Computed values

## In2Al2PAs3 (space group P-4m2), +1% biaxial strain in the (110) plane
r²SCAN results
lowest optical phonon at the zone centre (negative if imaginary): 59.33 cm⁻¹

## ordered Mg0.2Hg0.8S0.6Te0.4 (space group R3m)
PET-MAD-S 1.6 (machine-learned potential) results
lowest optical phonon at the zone centre (negative if imaginary): 17.06 cm⁻¹

## NaIrSSe (space group R3m)
GGA-PBEsol results
lowest optical phonon at the zone centre (negative if imaginary): -77.72 cm⁻¹

## TiSnTaSe6 (space group P3m1), +2% biaxial strain in the (10-10) plane, other dimensions held
r2SCAN+D3(BJ) results
lowest optical phonon at the zone centre (negative if imaginary): 15.85 cm⁻¹

## PbTe2 (space group I4/mcm)
MACE-MPA-0 (machine-learned potential) results
lowest optical phonon at the zone centre (negative if imaginary): -31.39 cm⁻¹

## NbAu2 (space group P6/mmm)
GGA-PBEsol results
lowest optical phonon at the zone centre (negative if imaginary): 58.05 cm⁻¹

## Mo3WN4 (space group P-6m2)
PET-OMat-S (machine-learned potential) results
lowest optical phonon at the zone centre (negative if imaginary): 129.1 cm⁻¹

## Re5Ga (space group Cmmm), -3% biaxial strain in the (100) plane
GGA-PBEsol results
lowest optical phonon at the zone centre (negative if imaginary): 103.4 cm⁻¹

## SrCu2Al9 (space group P6/mmm)
PET-OMat-S (machine-learned potential) results
lowest optical phonon at the zone centre (negative if imaginary): -42.02 cm⁻¹

## GaSb (space group R-3m)
r²SCAN results
lowest optical phonon at the zone centre (negative if imaginary): 41.91 cm⁻¹
mean lattice thermal conductivity at 300 K: 20.75 W/(m K)
lattice thermal conductivity across the c axis at 300 K: 20.89 W/(m K)
lattice thermal conductivity along the c axis at 300 K: 20.49 W/(m K)
mean lattice thermal conductivity at 300 K with a single isotope of each element: 21.11 W/(m K)
observed: GaSb (F-43m): thermal conductivity 40 W/(m K) (300 K), thermal conductivity 32 W/(m K); GaSb (cubic, F-43m): thermal conductivity 0.35 W/(cm K), or 35 W/(m K) (298 K)

## ordered MoS1.75Se0.25 (space group Cm)
r2SCAN+D3(BJ) results
lowest optical phonon at the zone centre (negative if imaginary): 30.77 cm⁻¹

## Zn4S2SeTe (space group R3m)
Stillinger-Weber (force field) results
lowest optical phonon at the zone centre (negative if imaginary): 53.86 cm⁻¹

## CoAlSi (space group P2_1/m), at 3 GPa
r²SCAN results
lowest optical phonon at the zone centre (negative if imaginary): 195.1 cm⁻¹

## BeZn3Te4 (space group P-43m), +0.75% biaxial strain in the (111) plane
r²SCAN results
lowest optical phonon at the zone centre (negative if imaginary): 60.33 cm⁻¹
mean electronic relative permittivity: 7.592
long-wavelength refractive index (mean over directions): 2.755
birefringence (extraordinary less ordinary index): -0.015

## CuPS3 (space group P42/mnm)
GGA-PBEsol results
lowest optical phonon at the zone centre (negative if imaginary): 39.11 cm⁻¹

## Pt8Pd (space group I4/mmm)
EAM (force field) results
lowest optical phonon at the zone centre (negative if imaginary): 83.60 cm⁻¹